{"compound": "NbCoAs", "space_group": "Pnma", "system": "(010) face, 5.6-Å-thick slab", "method": "DFT (PBEsol)", "vacuum work function [eV]": 4.45}
{"compound": "BaPdCuGa", "space_group": "R3m", "system": "(11-20) face, 8.7-Å-thick slab", "method": "TM", "vacuum work function [eV]": 3.01}
{"compound": "Na2Ga2GeSe6", "space_group": "Fdd2", "system": "neutral Na vacancy, periodic cell with 44 atoms", "method": "DD-RSH-CAM", "calculated highest occupied to lowest unoccupied eigenvalue gap [eV]": 1.805, "total spin magnetic moment of the cell [Bohr magnetons]": 1, "maximum site-projected spin moment [Bohr magnetons]": 0.389}
{"compound": "Rh5Pt2", "space_group": "I4/mmm", "method": "r2SCAN meta-GGA", "formation enthalpy [eV per atom]": -0.01}
{"compound": "Ba5Al6", "space_group": "P-6m2", "system": "neutral Al-on-Ba antisite defect (14-fold site), in the aluminum-rich limit, using a cell of 33 atoms", "method": "r2SCAN+D4", "E_form [eV]": 1.33}
{"compound": "Hf3N4", "space_group": "C2/m", "system": "(001) face, 5.4-Å-thick slab", "method": "HSEsol", "calculated VBM–CBM gap [eV]": 2.77, "experiment": "bulk Hf3N4 (I-43d): band gap 1.8 eV (at an unstated temperature, by x-ray absorption and emission)"}
{"compound": "RuInO4", "system": "(001) surface slab, slab thickness of about 8 Å, indexed in the ordered cell, O atoms nearest the surface replaced with S", "method": "HSE06 hybrid DFT", "magnetic moment [μ_B/atom]": 0.06}
{"compound": "TaH2", "space_group": "Fm-3m", "system": "(111) face, 20.8-Å-thick slab", "method": "DFT (PBEsol)", "vacuum work function [eV]": 4.18}
{"compound": "NaSr3Sb2H", "space_group": "Immm", "system": "(010) face, 12.2-Å-thick slab", "method": "DFT (PBEsol)", "EA [eV]": 2.42}
{"compound": "Zr8Cu", "space_group": "I4/mmm", "system": "(100) face, 18.9-Å-thick slab", "method": "r2SCAN+SOC", "vacuum work function [eV]": 3.39}
{"compound": "Ru6ZnSi5", "space_group": "C2/m", "system": "neutral Zn-on-Si antisite defect (site 2 of 3), periodic cell with 24 atoms", "method": "BEEF-vdW", "density of states within about 0.4 eV of the Fermi energy [states/eV per atom]": 0.474}
{"compound": "Y2ZnAl", "space_group": "Amm2", "system": "Sn substituting for Zn, 1 of 6 replaced", "method": "PET-OMAD-S (machine-learned potential)", "substitution energy [eV]": -1.09}
{"compound": "LiSrP", "space_group": "P-6m2", "system": "(11-20) surface, 8.5 Å film", "method": "DFT-LDA", "VBM depth below vacuum [eV]": 3.14}
{"compound": "PtNi2Ge4", "space_group": "R-3m", "system": "(0001) face, 16.9-Å-thick slab", "method": "DFT (PBEsol)", "specific surface energy [J m⁻²]": 1.29}
{"compound": "Ti2NiB2", "space_group": "P4/mbm", "system": "Co substituting for Ni, 1 of 8 replaced", "method": "DFT (PBEsol)", "substitution energy [eV]": -0.24}
{"compound": "NbMo", "space_group": "Pm-3m", "system": "(110) face, 13.6-Å-thick slab", "method": "WC", "vacuum work function [eV]": 4.20}
{"compound": "Pt3Cu2Al10", "space_group": "C2/m", "system": "neutral Cu vacancy, periodic cell with 45 atoms", "method": "r2SCAN meta-GGA", "mean outward NN displacement Δr around the defect [Å]": -0.006, "maximum change in position of a host atom [Å]": 0.037}
{"compound": "Ti2AgCu3", "space_group": "P3m1", "system": "(11-20) face, 6.7-Å-thick slab", "method": "DFT (PBEsol)", "calculated VBM–CBM gap [eV]": 0.00}
{"compound": "Zr2BiAs", "space_group": "P63/mmc", "system": "Pb substituting for Bi, 1 in 8", "method": "DFT (PBEsol)", "density of states within about 0.4 eV of the Fermi energy [states/eV per atom]": 0.426}
{"compound": "BaY3Ru", "space_group": "Pmma", "method": "DFT (PBEsol)", "Debye temperature from elastic wave velocities [K]": 211.7}
{"compound": "Y2Pd2Cu3", "space_group": "C2/m", "system": "(110) face, 7.7-Å-thick slab", "method": "TM", "remark": "doubtful: it includes the strain energy of another functional's geometry", "specific surface energy [J m⁻²]": 1.81}
{"compound": "SnSi2Ge3", "space_group": "P21", "system": "Al substituting for Sn, 1 of 4 replaced", "method": "r2SCAN meta-GGA", "remark": "doubtful", "substitution energy [eV]": 0.05}
{"compound": "BaFeS2O8", "space_group": "P-3", "method": "SOGGA11", "maximum site-projected spin moment [Bohr magnetons]": 3.651}
{"compound": "TiMo", "space_group": "Pmmn", "method": "r2SCAN+rVV10", "formation enthalpy [eV per atom]": -0.08}